{"compound": "IrCuAl6", "space_group": "P4/mmm", "system": "Co substituting for Cu, 1 in 4", "method": "r2SCAN meta-GGA", "density of states within about 0.4 eV of the Fermi level [states/eV per atom]": 0.377}
{"compound": "full-Heusler TiNi2Sn", "method": "SevenNet-l3i5 (machine-learned potential)", "volume [Å³/atom]": 14.3, "expt.": "volume = 14.11 Å³/atom (diffraction)"}